Calculated properties

With DFT-r2SCAN, we obtain for Hf2 Li1 Ti1 (#123) (remark: doubtful) a lattice parameter c of 8.396 Å. With DFT-r2SCAN, we obtain for Cl4 Rb3 Tl1 (#139) ((100)-plane biaxial strain: +1.5%) a lattice parameter c of 13.32 Å, a ρ of 3.450 g/cm3, a nearest-neighbor distance averaged over all atoms of 3.268 Å, a minimum first-shell distance around Tl of 3.268 Å, a longest Tl bond length in the first coordination shell of 3.331 Å and an ε$_⊥$ (normal to the (100) plane) of -0.404 %. With DFT-r2SCAN, we obtain for Au1 Hf2 Mn1 (#123) (remark: doubtful) a lattice parameter c of 6.749 Å. With DFT-HSE06, we obtain for BeZn4S3Te2 (R3m) (+1% biaxial strain in the (10-10) plane) a lattice parameter c of 49.45 Å, a ρ of 4.581 g/cm3, a nearest-neighbor distance averaged over all atoms of 2.395 Å, a minimum first-shell distance around Zn of 2.338 Å, a longest Zn bond length in the first coordination shell of 2.628 Å and an ε$_⊥$ (normal to the (10$\bar{1}$0) plane) of -0.810 %. Calculations on 2H-gold (+1% uniaxial strain parallel to [11$\bar{2}$0]) with DFT-r2SCAN (remark: doubtful: the k-mesh, or the interpolation on it, may be too coarse) yield a lattice parameter c of 4.858 Å and an average Poisson strain of -0.362 %. In the lab, unstrained Au (P63/mmc) shows a = 2.9, c = 4.88 Å (diffraction). With DFT-PBEsol, we obtain for CoPd5 (P-62m) (+2.25% biaxial strain in the (10-10) plane) a lattice parameter c of 4.528 Å, a ρ of 11.33 g/cm3, a nearest-neighbor distance averaged over all atoms of 2.641 Å, a minimum first-shell distance around Co of 2.643 Å, a longest Co bond length in the first coordination shell of 2.759 Å and an ε$_⊥$ (normal to the (10$\bar{1}$0) plane) of -1.917 %. Calculations on ordered PbS$_{0.5}$Se$_{0.25}$Te$_{0.25}$ (#99) (+4.5% uniaxial strain parallel to [100]) with DFT-HSE06 yield a lattice parameter c of 12.47 Å, a ρ of 7.532 g/cm3, a nearest-neighbor distance averaged over all atoms of 2.903 Å, a minimum first-shell distance around S of 2.791 Å, a longest S bond length in the first coordination shell of 3.142 Å and an average Poisson strain of -1.478 %. Calculations on F6 K1 Na1 Ti1 (#149) ((10$\bar{1}$0)-plane biaxial strain: +3%) with DFT-r2SCAN yield a lattice parameter c of 5.534 Å, a ρ of 2.439 g/cm3, a nearest-neighbor distance averaged over all atoms of 2.011 Å, a minimum first-shell distance around F of 1.875 Å, a longest F bond length in the first coordination shell of 1.881 Å and an ε$_⊥$ (normal to the (10$\bar{1}$0) plane) of -2.583 %. Calculations on t-selenium ((0001)-plane biaxial strain: -2%) with r2SCAN+D3(BJ) (remark: doubtful: two programs disagree under rev-vdW-DF2) yield a lattice parameter c of 5.069 Å, a nearest-neighbor distance averaged over all atoms of 2.391 Å, a minimum first-shell distance around Se of 2.391 Å and a longest Se bond length in the first coordination shell of 2.391 Å. When unstrained Se (metallic, hexagonal A8, P3121) is measured, a = 4.364, c = 4.959 Å (298 K). With DFT-r2SCAN, we obtain for Sr3Ag2Mg2P4 (P-3m1) (-2% biaxial strain in the (10-10) plane) a lattice parameter c of 15.26 Å, a ρ of 4.334 g/cm3, a nearest-neighbor distance averaged over all atoms of 2.711 Å, a minimum first-shell distance around Sr of 3.109 Å, a longest Sr bond length in the first coordination shell of 3.661 Å and an ε$_⊥$ (normal to the (10$\bar{1}$0) plane) of 1.110 %. Calculations on ordered La$_3$CuSi$_{0.5}$Ge$_{0.5}$Se$_7$ (#143) (-2.4% uniaxial strain parallel to [1$\bar{1}$00]) with DFT-r2SCAN yield a lattice parameter c of 6.229 Å, a ρ of 5.860 g/cm3, a nearest-neighbor distance averaged over all atoms of 2.491 Å, a minimum first-shell distance around Ge of 2.330 Å, a longest Ge bond length in the first coordination shell of 2.375 Å and an average Poisson strain of 0.731 %. Calculations on Cs2HgSnS4 (C2) with DFT-r2SCAN (remark: doubtful: two programs disagree under PBEsol) yield a lattice parameter c of 7.453 Å. With DFT-r2SCAN, we obtain for PbAl2SnO6 (Amm2) (remark: doubtful) a lattice parameter c of 8.934 Å. Calculations on N1 O2 Sr1 V1 (#46) with DFT-r2SCAN (remark: doubtful) yield a lattice parameter c of 8.235 Å. With DFT-r2SCAN, we obtain for Fe1 Ta5 (#123) ((100)-plane biaxial strain: +2.4%) a lattice parameter c of 10.09 Å, a ρ of 15.44 g/cm3, a nearest-neighbor distance averaged over all atoms of 2.793 Å, a minimum first-shell distance around Ta of 2.725 Å, a longest Ta bond length in the first coordination shell of 3.530 Å and an ε$_⊥$ (normal to the (100) plane) of -2.605 %. With DFT-r2SCAN, we obtain for magnesium germanium nitride (#166) ((10$\bar{1}$0)-plane biaxial strain: -2%) a lattice parameter c of 14.57 Å, a ρ of 5.696 g/cm3, a nearest-neighbor distance averaged over all atoms of 2.040 Å, a minimum first-shell distance around Mg of 2.148 Å, a longest Mg bond length in the first coordination shell of 2.181 Å and an ε$_⊥$ (normal to the (10$\bar{1}$0) plane) of 0.877 %. As measured, unstrained MgGeN2 (Pna21) has a density of 4.41 g/cm³ (X-ray density, X-ray powder diffraction).